Simulation summary

| Compound | Symmetry | Case | experiment | Theory | Remark | Heat of formation [eV/atom] |
|---|---|---|---|---|---|---|
| Cu₂CoTa | Pmmn | - | - | SevenNet-0 (machine-learned potential) | doubtful: it relaxed to a cell whose proportions differ from the given one's by over 8% | 0.0 |
| RhIrSi₂ | P2₁/m | 1 + 1 superlattice | - | DFT (r2SCAN) | - | -0.8 |
| NiCoTaSi₃ | R3m | - | - | RPA@r2SCAN | - | -0.3 |
| SnCoCuAg | Pmmm | - | - | OFR2 | doubtful: it includes the strain energy of another functional's geometry | 0.2 |
| SnTiZr₂S₂Se₆ | Cm | 1 + 1 superlattice | - | DFT (r2SCAN) | doubtful: it includes the strain energy of another functional's geometry | -1.2 |
| RuNiNb₂ | Pmmm | 3 + 3 superlattice | - | DFT (LDA) | doubtful: it includes the strain energy of another functional's geometry | -0.1 |
| GaTi₂C | R3m | - | - | hybrid DFT (HSE06) | doubtful: it includes the strain energy of another functional's geometry | -0.9 |
| inverse Heusler CoMn₂Si | - | - | - | DFT (r2SCAN) | doubtful: it includes the strain energy of another functional's geometry | -0.3 |
| Pt₂MgSi₂ | Cmcm | - | - | SCAN | doubtful: it includes the strain energy of another functional's geometry | -0.8 |
| ordered Cs₀.₅Rb₀.₅BrCl₂ | R-3m | 2 + 2 superlattice | - | DFT (r2SCAN) | - | -1.3 |
| V₂CrC | Cmcm | - | - | SevenNet-0 (machine-learned potential) | doubtful: it relaxed to a cell whose proportions differ from the given one's by over 8% | -0.4 |
| BiSnNi₄Sb₂ | Pmm2 | 1 + 1 superlattice | - | DFT (r2SCAN) | - | 0.0 |
| GePoTe | P21/m | - | - | hybrid DFT (HSE06) | doubtful: it includes the strain energy of another functional's geometry | 0.1 |
| Pt2Al | I4/mmm | - | Pt2Al (Pmma): formation enthalpy -264 kJ/mol, or -0.9121 eV/atom (quoted from the de Boer 1988 and Pretorius 1991 compilations) | hybrid DFT (HSE06) | - | -1.0 |
| WB₂ | R-3m | - | - | hybrid DFT (HSE06) | - | -0.3 |
| IrGeP | Pmn21 | - | - | PET-OMAD-S (machine-learned potential) | - | -0.5 |
| Ni₃C | R-3c | - | Ni3C (hexagonal, R-3c): formation enthalpy 36 kJ/mol (298 K) | RPA@r2SCAN | - | 0.1 |
| YScTa2Ir4Sb4 | Pm | 1 + 1 superlattice | - | PET-MAD-S 1.6 (machine-learned potential) | - | -0.8 |
| Fe3Co4Cu | P4/mmm | - | - | MS-B86bl | doubtful: it includes the strain energy of another functional's geometry | -0.1 |
| BiGaInAs | Pmm2 | 1 + 1 superlattice | - | DFT-PBEsol | - | 0.0 |
| RhCoCr₄ | F-43m | 1 + 1 superlattice | - | SCAN | doubtful: it includes the strain energy of another functional's geometry | 0.3 |
| Nb₆GeSb | P-4m2 | 2 + 2 superlattice | - | MS-B86bl | - | -0.3 |
| ordered Ta₀.₅Nb₀.₅RuCoAl | P-4m2 | 2 + 2 superlattice | - | DFT (r2SCAN) | - | -0.6 |
| Au4In4BiSb | P-3m1 | 1 + 1 superlattice | - | DFT-PBEsol | - | -0.1 |